First-principles data

| Compound | Space group | System | Functional | Remark | Result | lab value |
|---|---|---|---|---|---|---|
| orthorhombic cesium titanium selenide Cs₂TiSe₃ | Cmcm, #63 | - | HSE | - | cell length a 13.12 Å; b 9.463 Å; c-axis length 6.871 Å; ρ_calc 4.285 g cm⁻³; average distance from each atom to its closest neighbor 2.835 Å; minimum distance from Se to its nearest neighbors 2.345 Å | - |
| orthorhombic Ru₂CoAl₃ intermetallic | Cmmm, #65 | - | GGA-PBEsol | - | bulk elastic modulus 209 GPa | - |
| NbIr | P4/mmm | - | MS2 | - | heat of formation -0.5 eV/atom | - |
| ZnAlSiN3 | P21 | - | r²SCAN | without LO-TO splitting | highest-frequency Γ mode without LO–TO splitting 908 cm-1 | - |
| B2NP | P-4m2 | at 2 GPa | HSE | - | theoretical min. direct gap 1.291 eV | - |
| monoclinic BaAgPSe₃ | P2₁/m, #11 | - | SevenNet-l3i5 (machine-learned potential) | - | volume per atom 26 A^3/atom | - |
| ZrGe2 | P21/m | - | r2SCAN+SOC | - | volume per atom 18 A^3/atom | ZrGe2 (Cmcm): volume 17.78 Å³/atom (diffraction) |
| tetragonal silicon dioxide (SiO₂) | I4̄2d, #122 | - | HISS | - | theoretical bandgap energy 8.6 eV | SiO2 (phase not stated): band gap 9.0 eV (300 K) |
| scheelite-type barium tungsten oxide | I4₁/a, #88 | initialized in the C2/c phase | r²SCAN | - | volume per atom 17 A^3/atom | - |
| Sr2CuAgAl4Si2 | C2 | - | r²SCAN | - | DOS within ~0.4 eV of EF 0.223 states/eV per atom; frequency of the highest optical mode at Γ in the computed cell 373.5 cm-1; mixing energy relative to SrAgAl₂Si and SrCuAl₂Si in the Imm2 structure -1.300 meV per atom | - |
| cubic K₂SCl₆ | Fm3̄m, #225 | - | B3PW91 | - | theoretical bandgap energy 3.3 eV | - |
| rhombohedral LaBiRuAlO₆ | R3, #146 | - | WC | - | net spin moment 0.1 μB/atom | - |
| tetragonal TiCu₂Al intermetallic | P4/mmm, #123 | - | HSE | - | DOS within ~0.2 eV of EF 0.591 states/eV per atom; average band velocity magnitude at EF 4.132 10⁵ m/s | - |
| Al2NP | Pmc21 | -1% biaxial strain in the (010) plane | r²SCAN | - | theoretical bandgap energy 0.9 eV | - |
| tetragonal beryllium copper chloride BeCu₂Cl₄ | I4̄2m, #121 | - | GGA-PBEsol | - | heat of formation -0.9 eV/atom | - |
| tetragonal Ti₂AgCu intermetallic | P4mm, #99 | - | EAM (force field) | doubtful: it relaxed to a cell whose proportions differ from the given one's by over 8%; without LO-TO splitting | highest-frequency Γ mode without LO–TO splitting 264 cm-1 | - |
| In3NPAs | P3m1 | - | rev-vdW-DF2 | - | DOS within ~0.2 eV of EF 0.119 states/eV per atom | - |
| hexagonal ordered Al₀.₂₅In₀.₇₅ | P6₃/mmc, #194 | - | r²SCAN | - | DOS within ~0.4 eV of EF 0.445 states/eV per atom; frequency of the highest optical mode at Γ in the computed cell 143.4 cm-1 | - |
| Ba2ZnCuAl6 | R-3m | - | HSE | - | theoretical bandgap energy 0.0 eV | - |
| Ga4AlSb5 | Imm2 | - | GGA-PBEsol | - | theoretical bandgap energy 0.3 eV | Al0.2Ga0.8Sb (alloy, F-43m): band gap 0.94 eV (300 K, cast ingot, p-type 8.6e17 to 2.8e18 cm-3, optical) |
| TaCo | Pm-3m | - | r²SCAN | not the ground state | DOS within ~0.2 eV of EF 0.296 states/eV per atom; average band velocity magnitude at EF 4.746 10⁵ m/s; degree of spin polarisation around EF 35.53 %; largest on-site spin moment 1.681 μB | - |
| GeBi4Te7 | P-3m1 | -2.4% uniaxial strain along [11-20], other dimensions held | r2SCAN+rVV10 | without LO-TO splitting | highest-frequency Γ mode without LO–TO splitting 157 cm-1 | - |
| hexagonal CuCNTe | P6₃mc, #186 | - | GGA-PBEsol | doubtful | Te-site bond distance averaged over the first neighbor shell 2.062 Å | - |
| S | P3221 | +1.5% uniaxial strain along [0001] | LDA | doubtful: it relaxed to a cell whose proportions differ from the given one's by over 8%; without LO-TO splitting | highest-frequency Γ mode without LO–TO splitting 489 cm-1 | unstrained S (Fddd): highest zone-centre phonon 476.8 cm⁻¹ (vibrational spectroscopy below 20 K) |
| monoclinic lead titanium oxide (PbTiO₃) | C2/m, #12 | constrained to the PbHfO₃ lattice | HSE | - | theoretical min. direct gap 3.711 eV | - |
| tetragonal cesium silver magnesium telluride CsAgMgTe₂ | I4̄m2, #119 | +1.5% [100] uniaxial strain | r2SCAN+rVV10 | - | strain-induced change in total energy 1.019 meV per atom; tension-positive uniaxial stress 0.673 GPa | - |
| monoclinic zirconium(IV) molybdate | C2/c, #15 | - | HSE | - | theoretical bandgap energy 4.3 eV | - |
| cubic CoRu₇ intermetallic | Fm3̄m, #225 | - | HISS | - | Poisson's ratio (Hill) 0.234; vL (polycrystal) 7.374 km s⁻¹; polycrystalline transverse sound velocity 4.343 km s⁻¹; ΘD (elastic) 613.7 K | - |
| Pb2Sn2SSe3 | Pmm2 | - | r2SCAN+SOC | - | volume per atom 28 A^3/atom | - |
| L10 AuCu | - | -2.4% strain along the [001] axis, no transverse cell relaxation | revTPSS | doubtful | average band velocity magnitude at EF 9.575 10⁵ m/s | - |
| tetragonal rubidium potassium cadmium oxide RbKCdO₂ | I4mm, #107 | - | GGA-PBEsol | - | bulk elastic modulus 30 GPa | - |
| tetragonal ordered Cs₁.₅Rb₀.₅Te | P4̄m2, #115 | +0.75% (001) biaxial strain | HSE | without LO-TO splitting | highest-frequency Γ mode without LO–TO splitting 75 cm-1 | - |